r²SCAN run on LaMg12 (space group I4/mmm) finished: shear modulus G = 32 GPa, Young's modulus (Y) = 75 GPa
GGA-PBEsol run on orthorhombic Ca2Au3Ga2 (space group #63) finished: ρ = 9.16 g/cc, E_hull (compound itself excluded from the hull) = 24 meV/atom, density of states at the Fermi energy = 0.38 per eV per atom
r2SCAN+rVV10 run on tetragonal Cu2HgSiSe4 (space group #121) finished: r2SCAN phonon thermal conductivity in the a direction at 300 K from Boltzmann transport theory = 1.44 W m-1 K-1, b-axis κl at T = 300 K obtained by solving the BTE with the r²SCAN functional = 1.44 W m-1 K-1, c-axis lattice thermal conductivity at 300 K from the Boltzmann transport equation with r2SCAN = 1.04 W m-1 K-1, phonon mean-free-path at a normalised accumulated thermal conductivity of 0.5 at 300 K (Peierls–Boltzmann equation, r²SCAN) = 30.3 nm, Tr(κL)/3 of the isotopically pure material at 300 K (BTE, r2SCAN functional) = 1.31 W m-1 K-1, r2SCAN BTE 4ph share of heat-carrying phonon scattering at T = 300 K = 25.6 %
r2SCAN+rVV10 run on alpha-GeS finished: largest principal value of the lattice thermal conductivity tensor at 300 K from r²SCAN with van der Waals interactions = 11.0 W m-1 K-1
r2SCAN+rVV10 run on tetragonal AgMg2AlTe4 (space group #82) finished: shear modulus G = 15 GPa, Young's modulus (Y) = 39 GPa
r2SCAN+rVV10 run on cubic Mg3ZnO4 (space group #221) finished: maximum acousto-optical figure of merit n⁶p²/(ρv³) for longitudinal sound waves = 0.71 10⁻¹⁵ s³/kg, largest Brillouin scattering figure of merit n⁷p²/ρv = 6.7 10⁻⁹ m² s/kg, pressure coefficient of the mean refractive index = -1.96 10⁻³ per GPa, maximum stress-optic coefficient = 2.50 per TPa
AMSET without the carriers' screening of phonons (r2SCAN's bands fitted to HSE06's, with spin-orbit coupling) run on orthorhombic MgBe2Se3 (space group #36), temperature: 900, bands: hse06, carriers: electrons, doping: 19 finished: AMSET electron drift mobility at T = 900 K = 14 cm²/Vs, electron mobility μe at 900 K along the second-highest-mobility axis (AMSET) = 15 cm²/Vs, POP share of the total electron scattering rate at 900 K (pure crystal) = 95 %, electron POP scattering rate at 900 K (undoped crystal) = 185.2 per ps, μe (n = 10¹⁹ cm⁻³, 900 K, AMSET) = 11 cm²/Vs, electron conductivity σn at 900 K (10¹⁹ electrons/cm³, AMSET) = 18 S/cm
r²SCAN run on WZ GaAs finished: ε_elec from r2SCAN = 10.93 [experimental value: GaAs (F-43m): electronic permittivity = 10.89 (listed as refractive index squared)]
r²SCAN run on orthorhombic SrGa2Te4(023) surface (space group #66) (remark: may be polar) finished: surface formation energy = 0.32 J m-2
r²SCAN run on orthorhombic BaSrAuN (space group #63) finished: ρ = 7.10 g/cc, E_hull (compound itself excluded from the hull) = -5 meV/atom, atomisation energy per atom = 3.76 eV/atom
Boltzmann equation in r2SCAN run on orthorhombic Sn7GeO16 (space group #71) finished: lattice thermal conductivity anisotropy ratio κ_max/κ_min at 300 K (BTE, r2SCAN) = 1.19, smallest eigenvalue of the κL tensor at 300 K (r2SCAN-BTE) = 24.39 W m-1 K-1, mean phonon Γ/ω at 300 K (r2SCAN BTE) = 0.90 %, orientation-averaged phonon thermal conductivity at 300 K from r²SCAN Boltzmann transport calculations = 26.22 W m-1 K-1
r²SCAN run on Nb2Si (space group I4/mcm), (332) surface finished: surface formation energy = 2.56 J m-2
HSE06, on the structure from r2SCANh, of the electrons alone, at long wavelengths run on monoclinic Li3B3As2O9 (space group #14) finished: index of refraction calculated with HSE06 = 1.748, birefringence at the HSE06 level = 0.184
r²SCAN run on YAlGeO5 (space group Pbam) finished: ε_elec from r2SCAN = 3.65
r2SCAN, for the best-conducting or the mean polarisation run on tetragonal Sc4Ni3Al16 (space group #123) (remark: above a zero of ε1 at 0.55 eV that is too damped to count) finished: energy of the first plasmon for the polarisation of highest conductivity or averaged over polarisations = 15.88 eV
r²SCAN run on orthorhombic Er3TlS(001) surface (space group #62) finished: surface formation energy = 1.12 J m-2
r2SCAN+U with the gap of HSE06, with independent particles run on rhombohedral CoTe6O13 (space group #148) finished: thin-film extinction coefficient (k) at λ = 248 nm = 0.80, thin-film refractive index (n) at λ = 248 nm = 3.01
r2SCAN+U with the gap of HSE06, with independent particles run on Sr2GaNbO6 (space group I4/m), gap: HSE06, wavelength: 193, period: 100, width: 30, height: 175 finished: thin-film refractive index (n) at λ = 193 nm = 2.16, thin-film extinction coefficient (k) at λ = 193 nm = 1.23
r2SCAN, from the optical spectrum run on hexagonal Cu2Sn (space group #194) finished: free-carrier plasma frequency ωp = 6.63 eV
r²SCAN run on triclinic UH8C6O6 (space group #2) finished: net magnetization = 0.00 μB per atom
r2SCAN+rVV10, with independent particles run on Nd5AsTe4 (space group I4/mmm) finished: thin-film extinction coefficient (k) at λ = 193 nm = 2.22, thin-film refractive index (n) at λ = 193 nm = 1.76, absorber thickness for OD = 3 at λ = 193 nm = 48 nm
r²SCAN run on Hf2Se (space group Pnnm) finished: bulk modulus B0 = 133 GPa
r2SCAN+U run on 3R-CuGaO2 finished: highest Γ-point phonon frequency without LO–TO splitting = 722 1/cm, fraction of the total IR intensity in the strongest line = 65 %, integrated molar absorption coefficient of the strongest IR line = 1365 km/mol per formula unit, volume-normalised total infrared band strength = 47.78 km/mol per Å³, strongest IR peak wavenumber = 385 1/cm [experimental value: highest zone-centre phonon = 729 cm⁻¹ (rhombohedral delafossite, Raman spectroscopy)]
r2SCAN+rVV10 run on tetragonal Sr4Bi2O(101) surface (space group #107) finished: surface formation energy = 0.78 J m-2
r2SCAN+rVV10 run on orthorhombic Mn3Fe(010) surface (space group #71) finished: work function = 4.58 eV
r²SCAN run on tetragonal LaC (space group #139) finished: ωp,mid/ωp,max (principal values) = 1, solar absorptance of a flat surface = 45 %, visible light transmission (VLT) at 10 nm film thickness = 58 %, Q_LSP (−ε′/ε″) at 633 nm = 0.79, 633 nm reflectivity = 54 %, 633 nm reflectivity contrast between light polarizations = 51 points
BSE on r2SCAN run on perovskite CdSnO3 finished: linear dichroism in O K-edge XAS = 0.57 Mb, BSE depth of the lowest-energy O K-edge XAS peak below the CBM = -2.9 eV
PBEsol+DMFT at 600 K with no U on the anions run on Mg2CoNb2O8 (space group C2/c) finished: photon energy at which an insulator's DMFT absorption coefficient reaches 5 μm⁻¹ = 3.2 eV, α(633 nm) from DMFT = 0.0 per μm, DMFT-calculated reflectivity R at λ = 633 nm = 16 %, energy gap of the paramagnetic state in the DFT+DMFT calculation of optical properties = 2.5 eV, DMFT-calculated solar absorptivity of the insulator at a film thickness of 200 nm = 7 %
r2SCAN+U run on LuWO4 (space group P2/c) finished: thermal-conductivity-weighted median phonon mean free path Λ50 at 300 K (Boltzmann transport, r2SCAN with Hubbard U) = 34.6 nm, Γ_4ph/Γ_total of heat-carrying phonons at 300 K (r2SCAN+U, BTE) = 4.3 %, κL/κL,bulk for 50 nm grains at 300 K (r2SCAN+U) = 57.1 %
DD-RSH-CAM with spin-orbit coupling run on trigonal AlGeTe3 (space group #162) finished: theoretical Eg^dir − Eg (DD-RSH-CAM) = 0.09 eV
r²SCAN run on monoclinic Sr3TiTa4O15(010) surface (space group #7) (remark: may be polar) finished: surface formation energy = 1.38 J m-2
r²SCAN run on tetragonal CeRu2Ge2 (space group #139) finished: net magnetization = 0.19 μB per atom [experimental value: saturation moment per atom = 0.38 μB (ThCr2Si2 type, spontaneous moment, approximate)]